Simulation summary

## ScHfAl$_{4}$ [#216], neutral scandium on the aluminum site (ScAl), relative to the pure elements, supercell of 48 atoms
BEEF-vdW results
remark: doubtful: it includes the strain energy of another functional's geometry
formation energy: 1.5 eV

## Ba$_{2}$SrFe$_{2}$SnO$_{9}$ [#164]
MACE-MPA-0 (machine-learned potential) results
elastic constant C44: 63.12 GPa
highest zone-centre vibration of the computed cell: 596.9 cm⁻¹
Poisson's ratio (Hill average): 0.267
longitudinal speed of sound in a polycrystal: 5.879 km/s
transverse speed of sound in a polycrystal: 3.316 km/s
elastic Debye temperature: 463.1 K

## V8AlGe2 [C2/m]
MACE-MPA-0 (machine-learned potential) results
volume: 14 Å³/atom

## Ta$_{2}$Nb$_{3}$C$_{2}$N$_{3}$ [#156], selenium-for-carbon substitution (SeC) (next to 6 Ta), 1 out of 8
hybrid DFT (HSE06) results
density of states within about 0.4 eV of the Fermi level: 0.311 states/eV per atom

## alpha-bismuth telluride, ultrathin sheet, thickness of 2 layers
r2SCAN+D3(BJ) results
ionization energy: 5.3 eV
expt.: Bi2Te3 (R-3m): ionisation energy = 5.3 eV (photoemission threshold)

## RuPt [#166], (10-11) slab, film thickness 7.0 Å
DFT (PBEsol) results
surface energy: 2.6 J/m2

## Cu$_{2}$SnS$_{2}$Se [#36]
optB86b-vdW results
theoretical band gap: 0.0 eV

## Ag2ClF2 [Fddd], (001) surface, 4.7 Å film
MS-PBEl results
work function: 6.2 eV

## ordered InTe$_{0.4}$Se$_{0.4}$S$_{0.2}$ [#160], (11-20) slab, film thickness 6.2 Å
DFT (PBEsol) results
work function: 4.6 eV

## Co$_{2}$Pt$_{2}$Ni$_{5}$ [#12]
DFT (PBEsol) results
net magnetic moment: 0.8 μB/atom

## TiMoSiC$_{3}$ [#156], neutral carbon vacancy defect (VC) (site 2 of 6), relative to the pure elements, supercell of 48 atoms
DFT (PBEsol) results
remark: doubtful
formation energy: -0.5 eV

## WMo$_{2}$Se$_{2}$Te$_{4}$ [#187], neutral hydrogen interstitial defect (H$_{\mathrm{i}}$), 36-atom supercell
rVV10 results
remark: doubtful
net spin moment of the cell: 0.183 μB
largest spin moment on one atom: 0.064 μB

## Rh$_{5}$PdSe$_{8}$ [#22]
DFT (PBEsol) results
lattice constant a: 10.21 Å
lattice constant b: 10.25 Å
lattice constant c: 10.32 Å

## FeTa2O6 [C2/m], (010) surface, 3.8 Å film
DFT (r2SCAN) results
net magnetic moment: 0.4 μB/atom

## Rb2Te5 [C2/m], (001) surface, 15.3 Å film
HSE12 results
electron affinity: 2.6 eV

## zirconium monochloride, neutral chlorine on the zirconium site (ClZr) in a sheet, 36-atom supercell
vdW-DF2 results
density of states within about 0.4 eV of the Fermi level: 0.494 states/eV per atom

## ordered ZrS$_{0.5}$Se$_{0.5}$Te [#6]
N12 results
theoretical band gap: 0.0 eV

## ordered MgGa$_{4.5}$Al$_{0.5}$ [#123], silicon-for-gallium substitution (SiGa) (site 1 of 4), 1 out of 18
r2SCAN+D3(BJ) results
remark: doubtful: it includes the strain energy of another functional's geometry
substitution energy: 0.7 eV

## A15 Mo3Si [Pm-3n], Sb substituting for Si, 1 in 8
SCAN+rVV10 results
density of states within about 0.4 eV of the Fermi level: 0.471 states/eV per atom

## barium hexafluoronickelate(IV), thin (11-20)-oriented layer, ca. 11 Å thick, outermost fluorine exchanged for chlorine
hybrid DFT (HSE06) results
remark: doubtful: the run may have ended in a false, metastable or unconverged electronic or spin state
density of states within about 0.2 eV of the Fermi level: 0.121 states/eV per atom
spin polarisation near the Fermi level: 76.83 %
largest spin moment on one atom: 0.826 μB

## CsBiSe$_{2}$ [#166]
DD-RSH-CAM results
theoretical widest gap near the Fermi level: 1.684 eV
theoretical gap between filled and empty levels: 1.684 eV

## AgCNS [#58], selenium-for-nitrogen substitution (SeN), 1 out of 8
DD-RSH-CAM results
theoretical widest gap near the Fermi level: 3.436 eV
theoretical gap between filled and empty levels: 3.436 eV
net spin moment of the cell: 1 μB
largest spin moment on one atom: 0.403 μB
expt.: AgCNS (C2/c): band gap = 3.4 eV (powder, nanostructure, diffuse reflectance)

## Sr$_{2}$AgAuO$_{4}$ [#12], neutral oxygen interstitial (O$_{\mathrm{i}}$), relative to the pure elements, supercell of 24 atoms
DFT (r2SCAN) results
formation energy: 0.9 eV

## HfTa$_{2}$Nb$_{3}$N$_{6}$ [#187], zirconium-for-tantalum substitution (ZrTa), 1 out of 8
DFT (PBEsol) results
substitution energy: -1.1 eV

## Zn$_{2}$SnAs$_{3}$ [#9], (0 1 0) slab, film thickness 18.3 Å
DFT (r2SCAN) results
mean distance to the nearest neighbour: 2.460 Å
distance between the film's outermost nuclei: 16.84 Å
shortest distance between two atoms: 2.397 Å

## Sr$_{2}$CuSi [#160], neutral strontium vacancy defect (VSr) (site 2 of 2), 28-atom supercell
optB88-vdW results
density of states within about 0.4 eV of the Fermi level: 0.621 states/eV per atom

## MnTa$_{2}$F$_{12}$, ultrathin sheet
optB88-vdW results
largest spin moment on one atom: 4.601 μB

## ScInSe$_{2}$ [#160], bromine-for-selenium substitution (BrSe) (site 2 of 2), 1 out of 14
DFT (PBEsol) results
density of states within about 0.4 eV of the Fermi level: 0.308 states/eV per atom

## Co5Ge [Cmmm], neutral Co vacancy (site 3 of 3), 36-atom cell
DFT (r2SCAN) results
mean outward shift of the defect site's first shell of neighbours: -0.025 Å
largest shift of a host atom: 0.103 Å

## ZnN$_{2}$O$_{6}$ [#205], silicon-for-nitrogen substitution (SiN), 1 out of 8
DFT (PBEsol) results
theoretical widest gap near the Fermi level: 2.980 eV
theoretical gap between filled and empty levels: 0.000 eV

## RuPt$_{8}$ [#139], (1 1 0) slab, film thickness 17.6 Å
vdW-DF-cx results
remark: doubtful: it includes the strain energy of another functional's geometry
surface energy: 2.4 J/m2

## ilmenite nickel titanate, vanadium-for-nickel substitution, 1 out of 8
DFT (r2SCAN) results
lattice constant a: 5.038 Å
lattice constant c: 13.75 Å
mean distance from the doped site to its 6 nearest neighbours: 2.070 Å
change in volume per atom: 0.496 %